DFT results

Calculations on AlInO3 in R3c (+0.8% biaxial strain in the (0001) plane) with PBEsol yield a lattice constant a of 5.192 Å, a cell parameter along the c axis of 13.26 Å, a mass density of 6.110 g/cm3, an average nearest-neighbour interatomic distance of 1.944 Å, a shortest In–X distance (X in the first shell) of 2.114 Å and a distance from indium to the furthest atom in its first coordination sphere of 2.292 Å.

Calculations on Tl2PbSnBr6 in No. 83 (pressure: 4 GPa) with HSEsol yield a theoretical direct band gap of 0.804 eV.

Calculations on B20 nickel monosilicide in No. 198 (under biaxial strain of +2.4% in the (001) plane) with PBEsol yield a density of states N(E) averaged over approximately EF ± 0.2 eV of 0.312 states/eV per atom, an energy relative to the unstrained structure of 5.654 meV/atom and an average in-plane normal stress (+ tensile, − compressive) of 3.374 GPa.

Calculations on SbPF10 in No. 2 (same cell size and shape as BiPF10) with PBE+D3(BJ) yield a theoretical direct band gap of 4.088 eV.

With r²SCAN, we obtain for a sheet of MgSnS2 (remark: doubtful) an electron affinity of 4.4 eV.

With r²SCAN, we obtain for Ag3Cu3Sn2 in No. 25 a theoretical band-gap energy of 0.0 eV.

Experiment gives unstrained ZrSiO4 (phase not stated) a band gap of 6.5 eV. Calculations on reidite (zirconium orthosilicate) (under biaxial strain of -1% in the (001) plane) with HSE06@PBE yield a theoretical band-gap energy of 6.4 eV.

Calculations on In3Ga2AlN6 in P3m1 (+1.5% uniaxial strain along [11-20]) with PBEsol yield an average volume per atom of 13 Å^3/atom.

With PBEsol, we obtain for TaNbP2 in No. 44 (under biaxial strain of +3% in the (100) plane) an energy relative to the unstrained structure of 27.35 meV/atom and an average in-plane normal stress (+ tensile, − compressive) of 9.325 GPa.

Calculations on Sr5Ag4Al in No. 123 with SevenNet-l3i5 (machine-learned potential) yield an average volume per atom of 31 Å^3/atom.

In experiments on CsMnF3 (Pm-3m), the ordered moment is 4.77 μB (for Mn, 10 K, neutron powder diffraction). With PBEsol, we obtain for cubic CsMnF3 in Pm-3m an isotropic shear modulus μ (Hill approximation) of 31.75 GPa, a Young's modulus E in the Hill approximation of 82.72 GPa, a maximum spin magnetic moment on a single atom of 4.498 Bohr magnetons, a Poisson's ratio (Voigt–Reuss–Hill average) of 0.303, a speed of sound (longitudinal, polycrystalline) of 4.665 km/s and an isotropic aggregate VS of 2.482 km/s.

Calculations on MoLi7 in No. 225 with PBE yield a density of states N(E) averaged over approximately EF ± 0.2 eV of 0.469 states/eV per atom, a spin polarization near the Fermi level of -9.64 % and a maximum spin magnetic moment on a single atom of 2.794 Bohr magnetons.

With PBEsol, we obtain for Co3Fe2Ni in Pmm2 a mass density of 8.992 g/cm3, an average nearest-neighbour interatomic distance of 2.460 Å, a lattice constant a of 2.466 Å, a unit-cell parameter b of 3.486 Å, a cell parameter along the c axis of 7.459 Å and an average Co-site bond length (12 nearest neighbors) of 2.470 Å.

With optB86b-vdW, we obtain for Sn2CoZnS4 in No. 123 (same cell size and shape as Pb2CoZnS4) a density of states N(E) averaged over approximately EF ± 0.2 eV of 0.574 states/eV per atom and a spin polarization near the Fermi level of -73.05 %.

With PBEsol, we obtain for SnGe in No. 186 (remark: doubtful: it includes the strain energy of another functional's geometry) a total energy with respect to the Cm structure of -35.85 meV/atom.

Calculations on GeS (germanium monosulfide) in No. 160 (under biaxial strain of -4.5% in the (0001) plane) with optB86b-vdW yield a min. optical phonon freq. at Γ (imag. as negative) of 183.8 cm⁻¹.

Calculations on Ti4In2SiO in No. 164 with PBEsol yield a ΔHf of -0.8 eV atom⁻¹.

Calculations on Al5In3P2As2Sb4 in No. 8 with r²SCAN (remark: doubtful: it includes the strain energy of another functional's geometry) yield a ΔHf of -0.3 eV atom⁻¹.

Calculations on CdHgSSe in No. 156 with vdW-DF (remark: without LO-TO splitting) yield a highest Γ-point phonon frequency of 279 cm⁻¹.

With PW91, we obtain for Mn3HgTe4 in P-43m (at 2 GPa) a maximum spin magnetic moment on a single atom of 4.091 Bohr magnetons.

With LDA, we obtain for Pb2SnI6 in No. 164 (under biaxial strain of +3% in the (0001) plane) (remark: without LO-TO splitting) a highest Γ-point phonon frequency of 147 cm⁻¹.

Experiment gives BN (P63/mmc) a formation enthalpy of -1.318 eV/atom (hexagonal, 298 K). With rev-vdW-DF2, we obtain for hexagonal boron nitride (P63/mmc symmetry prior to optimization) a ΔHf of -1.4 eV atom⁻¹.

With PBEsol, we obtain for Sr3ZrTiRuO9 in No. 156 (-0.8% uniaxial strain parallel to [0001]) a mean ε_trans of 0.247 %.

Calculations on L12 Fe3Ni (+1% uniaxial strain parallel to [001]) with PBE yield a density of states N(E) averaged over approximately EF ± 0.2 eV of 1.279 states/eV per atom, an average electron speed at the Fermi level of 2.801 10⁵ m/s, a spin polarization near the Fermi level of -11.25 % and a maximum spin magnetic moment on a single atom of 2.268 Bohr magnetons.

Calculations on Ti4MoN5 in No. 166 (+3% uniaxial strain parallel to [0001]) with PBE yield a density of states N(E) averaged over approximately EF ± 0.2 eV of 0.434 states/eV per atom.

Experiment gives LiAsSe2 (Cc) a volume of 21.74 Å³/atom (100 K, diffraction). With PBE, we obtain for β-LiAsSe2 an average volume per atom of 23 Å^3/atom.

Calculations on BaCaTi2O6 in No. 63 with MACE-MPA-0 (machine-learned potential) yield an average volume per atom of 12 Å^3/atom.

Calculations on SrCaRu2O6 in No. 44 (+2% uniaxial strain parallel to [100]) with PBEsol yield a lattice constant a of 5.569 Å, a unit-cell parameter b of 7.673 Å, a cell parameter along the c axis of 5.483 Å, a mass density of 6.036 g/cm3, an average nearest-neighbour interatomic distance of 2.053 Å and a shortest O–X distance (X in the first shell) of 1.958 Å.

With PET-OMAD-S (machine-learned potential), we obtain for Ga2Al2SbAs3 in No. 115 a C44 of 43.62 GPa, a Poisson's ratio (Voigt–Reuss–Hill average) of 0.263, a hardness (Vickers, empirical estimate) of 5.033 GPa, a speed of sound (longitudinal, polycrystalline) of 4.740 km/s, an isotropic aggregate VS of 2.688 km/s and a θD^el of 307.2 K.

Calculations on MgAl2ZrO6 in No. 123 with GW (G0W0 from PBE) yield a theoretical band-gap energy of 3.3 eV.

With PET-OMat-S (machine-learned potential), we obtain for LuYO3 in No. 156 (under biaxial strain of +2% in the (0001) plane) an energy relative to the unstrained structure of 9.148 meV/atom and an average in-plane normal stress (+ tensile, − compressive) of 5.375 GPa.

With PBE, we obtain for a sheet of HfZrSe4 (uniaxial strain εyy = +2.4%, y in-plane and ⊥ shortest lattice vector) an orientationally averaged effective hole mass (harmonic average) of 0.166 m_0.